{"compound": "LiCuHgPbTe4", "space_group": "I-4", "method": "SOGGA", "formation energy from the elements [eV per atom]": -0.18}
{"compound": "3R-tungsten(IV) sulfide", "system": "-1.6% [1-100] uniaxial strain", "measured": "unstrained WS2 (3R, R3m): smallest direct gap = 2.06 eV (77 K, A exciton transition energy, exciton binding not added)", "method": "SCAN", "computed minimum direct band gap [eV]": 2.113}
{"compound": "orthorhombic CuBiZrS4", "space_group": "Imma", "method": "M06", "computed minimum direct band gap [eV]": 1.866}
{"compound": "Ba3SrZn2P2Sb2", "space_group": "Pm", "method": "r2SCAN+SOC", "V/N [Å³ per atom]": 33.2}
{"compound": "tetragonal LaNi2As2", "space_group": "I4/mmm", "system": "biaxially strained by +1.5% in the (001) plane", "method": "PET-MAD-S 1.6 (machine-learned potential)", "V/N [Å³ per atom]": 17.5}
{"compound": "rhombohedral In3GaAlN5", "space_group": "R3m", "method": "B3LYP", "computed band-gap energy [eV]": 1.58}
{"compound": "cubic Li2IrIn", "space_group": "F-43m", "method": "PBEsol", "mean density of states in a window of roughly ±0.2 eV centred on E_F [states/eV per atom]": 0.312, "mean carrier speed at the Fermi energy [10⁵ m/s]": 7.959, "orientationally averaged unscreened plasma frequency [eV]": 6.049, "direction-averaged resistivity scaling figure of merit (ρ_0λ) [10⁻¹⁶ Ω m²]": 11.38}
{"compound": "trigonal Sn4Ge7Si", "space_group": "P3m1", "method": "vdW-DF-cx", "remark": "doubtful: it includes the strain energy of another functional's geometry", "formation energy from the elements [eV per atom]": 0.10}
{"compound": "hexagonal ScZn2", "space_group": "P6/mmm", "system": "biaxially strained by -3% in the (0001) plane", "method": "LDA", "V/N [Å³ per atom]": 15.5}
{"compound": "tetragonal Li2MgCdSb2", "space_group": "P-4m2", "method": "PBEsol", "lowest zone-center optical phonon frequency (negative if imaginary) [cm⁻¹]": 56.81}
{"compound": "NaGaO2", "space_group": "I-42d", "system": "-2% biaxial strain in the (100) plane", "method": "mTASK", "computed minimum direct band gap [eV]": 5.327}
{"compound": "rhombohedral CdZn3Se3Te", "space_group": "R3m", "method": "PBEsol", "lowest zone-center optical phonon frequency (negative if imaginary) [cm⁻¹]": 30.45}
{"compound": "IrAgCu2Al4", "space_group": "Cmm2", "method": "r2SCAN", "bulk resistivity at room temperature [micro-ohm cm]": 27.0}
{"compound": "orthorhombic Na3Li2I5", "space_group": "Imm2", "method": "MACE-MPA-0 (machine-learned potential)", "remark": "without LO-TO splitting", "top zone-centre optical mode [cm⁻¹]": 309}
{"compound": "monoclinic Be4Si3CN8", "space_group": "C2", "system": "-2.4% [001] uniaxial strain", "method": "PBEsol", "static dielectric constant": 8.7}
{"compound": "rhombohedral Cd2SSe", "space_group": "R3m", "system": "biaxially strained by +1.5% in the (0001) plane", "method": "r2SCAN", "strain energy per atom [meV per atom]": 3.062, "mean in-plane stress (negative in compression) [GPa]": 1.347}
{"compound": "CoSn2I6", "space_group": "C2/m", "method": "SCAN+rVV10", "remark": "doubtful: the run may have ended in a false, metastable or unconverged electronic or spin state", "maximum spin magnetic moment on a single atom [μB]": 2.348}
{"compound": "Sb4Se4Br3Cl", "space_group": "P3m1", "method": "rVV10", "formation energy from the elements [eV per atom]": -0.58}
{"compound": "B1 aluminium nitride", "system": "biaxially strained by -1% in the (110) plane", "measured": "AlN (F-43m): smallest direct gap = 5.93 eV (film, spectroscopic ellipsometry)", "method": "B1WC", "computed minimum direct band gap [eV]": 7.387}
{"compound": "tetragonal Ga2SnS", "space_group": "I-42d", "method": "PET-MAD-S 1.6 (machine-learned potential)", "formation energy from the elements [eV per atom]": -0.23}
{"compound": "tetragonal Al2CS", "space_group": "P-4m2", "system": "at 4.5 GPa", "method": "r2SCAN", "change in cell volume [%]": -3.359}
{"compound": "hexagonal GeSi3", "space_group": "P-6m2", "method": "PBEsol on HSE06 bands+SOC", "directionally averaged electron mobility at 300 K [cm²/Vs]": 435.4, "basal-plane electron mobility at 300 K [cm²/Vs]": 608.2, "electron mobility along the c axis at 300 K [cm²/Vs]": 89.87, "electron mobility μ_n (avg. in strained plane, T = 300 K) [cm²/Vs]": 608.2, "electron mobility μ_e normal to the strain plane at 300 K [cm²/Vs]": 89.87, "c-axis μ_p at 300 K [cm²/Vs]": 1475}
{"compound": "cubic calcium difluoride (CaF2)", "space_group": "Fm-3m", "system": "-0.75% [110] uniaxial strain", "method": "PET-OMat-S (machine-learned potential)", "strain energy per atom [meV per atom]": 0.226, "uniaxial stress (+ tensile, − compressive) [GPa]": -0.691}
{"compound": "orthorhombic La2PdCu3", "space_group": "Pmm2", "method": "HSE06", "computed band-gap energy [eV]": 0.00}